Calculated properties

hybrid DFT (HSE06) run on LaTi2PdAu in I4mm finished: calculated band gap = 0.00 eV
BEEF-vdW run on GeAsSe in Pnna finished: V/N = 29.2 Å³ per atom; vs measured: volume 24.94 Å³/atom (diffraction)